First-principles data

crystal	space group	case	theory	remark	result	expt.
InGa2AlAs4	I-42m	Si substituting for As, 1 in 16	r2SCAN	-	lattice parameter along the a axis 5.755 Å; unit-cell parameter c 11.63 Å; average distance from the dopant site to its 4 nearest neighbors 2.464 Å; relative change in volume per atom -0.089 %	-
LaYRh4Si4	P4/mmm	-	r2SCAN	-	lattice parameter along the a axis 4.078 Å; unit-cell parameter c 10.20 Å	-
ordered AlP<sub>0.125</sub>As<sub>0.375</sub>Sb<sub>0.5</sub>	R3m, rhombohedral	Te<sub>Sb</sub> (site 3 of 4), x_Te = 25%	r2SCAN	-	lattice parameter along the a axis 4.156 Å; unit-cell parameter c 83.00 Å; average distance from the dopant site to its 4 nearest neighbors 2.714 Å; relative change in volume per atom 0.307 %	-
Ta3W2Mo2P7	P3m1	-	r2SCAN	-	lattice parameter along the a axis 3.269 Å; unit-cell parameter c 22.69 Å	-
YAuSi	P31m, trigonal	Li<sub>Au</sub>, 1 in every 9 substituted	r2SCAN	-	lattice parameter along the a axis 7.011 Å; unit-cell parameter c 4.156 Å; average distance from the dopant site to its 12 nearest neighbors 3.025 Å; relative change in volume per atom 0.098 %	-
CdSiPAs	Cc	Tl substituting for Cd, 1 in 8	r2SCAN	-	lattice parameter along the a axis 8.269 Å; b 8.297 Å; unit-cell parameter c 6.683 Å; average distance from the dopant site to its 4 nearest neighbors 2.731 Å; relative change in volume per atom 1.143 %	-
Cu<sub>3</sub>BiO<sub>4</sub>	Pm-3n, cubic	Cl<sub>O</sub>, 1 in every 16 substituted	r2SCAN	-	lattice parameter along the a axis 5.781 Å; average distance from the dopant site to its 3 nearest neighbors 2.292 Å; relative change in volume per atom 4.655 %	-
ordered Ga<sub>0.4</sub>Al<sub>0.6</sub>P<sub>0.2</sub>As<sub>0.8</sub>	R3m, rhombohedral	-	HSE06	-	lattice parameter along the a axis 3.989 Å; unit-cell parameter c 48.83 Å; mass per unit volume 4.080 g/cm³; mean nearest-neighbor separation 2.430 Å; shortest interatomic distance 2.369 Å	-
copper(II) molybdate-III	-	Zn<sub>Cu</sub>, 1 in every 4 substituted	r2SCAN	not the ground state	lattice parameter along the a axis 4.720 Å; b 4.856 Å; unit-cell parameter c 5.849 Å; average distance from the dopant site to its 4 nearest neighbors 2.018 Å; relative change in volume per atom -0.575 %	-
olivine cobalt(III) phosphate	-	Ni<sub>Co</sub>, x_Ni = 12.5%	HSE06	not the ground state	lattice parameter along the a axis 9.576 Å; b 5.854 Å; unit-cell parameter c 4.801 Å; average distance from the dopant site to its 6 nearest neighbors 1.997 Å; relative change in volume per atom -1.214 %	-
CrB-type manganese monoboride	-	Zr<sub>Mn</sub>, 1 in every 12 substituted	r2SCAN	-	lattice parameter along the a axis 3.027 Å; b 7.834 Å; unit-cell parameter c 2.968 Å; average distance from the dopant site to its 7 nearest neighbors 2.353 Å; relative change in volume per atom 5.491 %	-
Ag<sub>5</sub>PO<sub>4</sub>Te	P4/nmm, tetragonal	Si<sub>P</sub>, 1 in every 4 substituted	r2SCAN	-	lattice parameter along the a axis 6.965 Å; unit-cell parameter c 7.388 Å; average distance from the dopant site to its 4 nearest neighbors 1.642 Å; relative change in volume per atom -0.579 %	-
ScHf<sub>2</sub>Al<sub>9</sub>	P4/mmm, tetragonal	-	r2SCAN	-	lattice parameter along the a axis 4.073 Å; unit-cell parameter c 12.17 Å	-
CaLaPd<sub>2</sub>As<sub>2</sub>	P-3m1, trigonal	-	r2SCAN	-	lattice parameter along the a axis 4.311 Å; unit-cell parameter c 8.159 Å; mass per unit volume 6.848 g/cm³; mean nearest-neighbor separation 2.725 Å; shortest interatomic distance 2.491 Å	-
NbMoSe<sub>2</sub>Te<sub>2</sub>	P-6m2, hexagonal	Cl<sub>Te</sub>, 1 in every 8 substituted	r2SCAN+rVV10	-	lattice parameter along the a axis 3.479 Å; unit-cell parameter c 13.29 Å; average distance from the dopant site to its 3 nearest neighbors 2.483 Å; relative change in volume per atom -2.748 %	-
ordered CuAlSe<sub>0.5</sub>Te<sub>1.5</sub>	C2, monoclinic	I<sub>Te</sub> (site 1 of 2), x_I = 16.7%	r2SCAN	-	lattice parameter along the a axis 13.16 Å; b 6.005 Å; unit-cell parameter c 5.989 Å; average distance from the dopant site to its 4 nearest neighbors 2.801 Å; relative change in volume per atom 2.559 %	-
Ti6Pt7Al16	Fm-3m	Hf substituting for Ti, 1 in 6	r2SCAN	-	lattice parameter along the a axis 12.19 Å; average distance from the dopant site to its 16 nearest neighbors 3.057 Å; relative change in volume per atom 0.676 %	-
Fe<sub>6</sub>CoPtNi<sub>4</sub>	Cm, monoclinic	-	r2SCAN	-	lattice parameter along the a axis 10.84 Å; b 3.645 Å; unit-cell parameter c 7.966 Å	-
Ca<sub>3</sub>Zn<sub>8</sub>In<sub>3</sub>	C2/m, monoclinic	-	r2SCAN	-	lattice parameter along the a axis 13.94 Å; b 9.803 Å; unit-cell parameter c 4.374 Å	-
β1-Cu3Al	Fm-3m	Ag substituting for Cu (next to 8 Cu), 1 in 24	r2SCAN	-	lattice parameter along the a axis 5.814 Å; average distance from the dopant site to its 8 nearest neighbors 2.591 Å; relative change in volume per atom 1.666 %	-
RhPtNiGa	F-43m	Mn substituting for Pt, 1 in 8	r2SCAN	-	lattice parameter along the a axis 5.974 Å; average distance from the dopant site to its 8 nearest neighbors 2.558 Å; relative change in volume per atom -0.101 %	-
TiSnS<sub>4</sub>	P-3m1, trigonal	-	r2SCAN+D3(BJ)	-	lattice parameter along the a axis 3.544 Å; unit-cell parameter c 23.32 Å	-
scheelite lutetium orthovanadate	-	Ti<sub>Lu</sub>, 1 in every 4 substituted	r2SCAN	-	lattice parameter along the a axis 4.894 Å; unit-cell parameter c 10.88 Å; average distance from the dopant site to its 8 nearest neighbors 2.155 Å; relative change in volume per atom -3.995 %	-
CeRuSn	C2/m, monoclinic	-	r2SCAN	-	lattice parameter along the a axis 11.83 Å; b 4.826 Å; unit-cell parameter c 5.002 Å; mass per unit volume 8.707 g/cm³; mean nearest-neighbor separation 2.412 Å; lattice angle β of the conventional cell 106.0 deg	a = 11.565, b = 4.753, c = 10.23 Å (monoclinic, doubled CeCoAl-type superstructure, single crystal, 297 K, single-crystal X-ray diffraction, on the paper's own axes)